DFT results

Within r2SCAN+D3(BJ), rhombohedral CuAgS$_2$C$_2$O$_6$F$_6$ (space group R3) is found to have an energy of formation of -1.33 eV/atom.

Within r2SCAN meta-GGA, tetragonal Li$_2$O (space group P4$_2$/mnm) (uniaxial strain ∥ [100]: -0.75%) is found to have a volume of 9.4 Å³/atom. Measurements on unstrained Li2O (Fm-3m) find a volume of 8.19 Å³/atom (diffraction).

Within PET-OMat-S (machine-learned potential), orthorhombic Sr$_2$IrRuFe$_2$Sn$_4$ (space group C222) (cell parameters taken from Sr$_2$IrRuFe$_2$Ge$_4$) is found to have a lowest optical phonon at the zone centre (negative if imaginary) of -38.07 cm⁻¹.

B19 TiAu martensite (-3% (100) biaxial strain, out-of-plane dimension fixed) was studied in EAM (force field) (remark: without LO-TO splitting), where its top optical phonon equals 239 cm-1.